First-principles data

With r²SCAN, we obtain for Cu2NiSn (P4/mmm) an atomic volume of 13.4 Å3/atom. In experiments on Cu2NiSn (Fm-3m), the volume is 13.26 Å³/atom (diffraction).
With r²SCAN, we obtain for orthorhombic Sc$_4$TiAl (Cmmm) an absolute value of the nuclear quadrupole coupling constant of aluminum of 0.954 MHz and a max. NQR freq. (Al) of 0.265 MHz.
Calculations on monoclinic Sr$_2$Rh$_2$Sb (C2/c) with r²SCAN yield a real part of the dielectric function at 633 nm of -0.88 and an imaginary dielectric function ε$_2$(633 nm) of 15.
Calculations on 193Ir Mössbauer spectroscopy of tetragonal La$_2$IrPdC (P4/mmm) with r²SCAN yield an Ir isomer shift δ (vs. Ir metal) of 1.84 mm/s.
With r²SCAN, we obtain for ZrCuGeSb (P4/nmm) a density of states at the Fermi level of 0.15 per eV per atom.
Calculations on Ca2Cu3Ga6 (P-62m) with r²SCAN yield a plasma frequency of 4.07 eV, a √⟨v_F²⟩ of 6.15 ×10⁵ m/s, a ρλ of 19.7 ×10⁻¹⁶ Ω m², a minimum unscreened plasma frequency of 3.26 eV, a largest principal value of ω$_p$ of 5.34 eV and a ρ × λ (best axis) of 11.2 ×10⁻¹⁶ Ω m².
Calculations on monoclinic KSbSeS (C2) with r²SCAN+rVV10 yield an E(VB) − E(VB−1) of 0.46 eV.
Calculations on monoclinic Mg$_8$RhAu$_2$ (C2/m) with r²SCAN yield a density of states at the Fermi level of 0.35 per eV per atom.
Calculations on SrIrGaAl3 (Pmma) with r²SCAN yield a 44 component of the elastic stiffness tensor in Voigt notation of 64.8 GPa, a 55 component of the elastic stiffness tensor in Voigt notation of 33.9 GPa and a 66 component of the elastic stiffness tensor in Voigt notation of 73.2 GPa.
Calculations on orthorhombic lithium peroxide (Li$_2$O$_2$) (Immm) with r²SCAN yield an absolute value of the nuclear quadrupole coupling constant of oxygen of 19.1 MHz and a max. NQR freq. (O) of 5.73 MHz.
Calculations on hexagonal ScRhGa (P$\bar{6}$2m) with r²SCAN yield an unscreened Drude plasma energy of 3.31 eV, a minimum principal-axis bare plasma energy ħω_p,min of 2.87 eV, a lowest volume plasmon energy E$_p$ of 14.49 eV, a fraction of incident sunlight absorbed by an opaque specimen of 40 %, a light transmittance τ$_v$ of a 10 nm layer of 27 % and a hyperbolic bandwidth of 0.00 eV.
With r²SCAN shifted to the HSE06 gap, we obtain for monoclinic CaAg$_2$PdF$_6$ (C2/m) an optical absorption edge at 1 μm⁻¹ (direct transitions only) of 3.38 eV, a theoretical E$_{onset}$ − E$_g$ of 0.01 eV, an optical absorption edge at 10 μm⁻¹ (direct transitions only) of 4.00 eV, an α at 589 nm (direct transitions only) of 0.00 per μm and a theoretical maximum power conversion efficiency of a 0.5 μm thick solar cell from direct absorption of 1.8 %.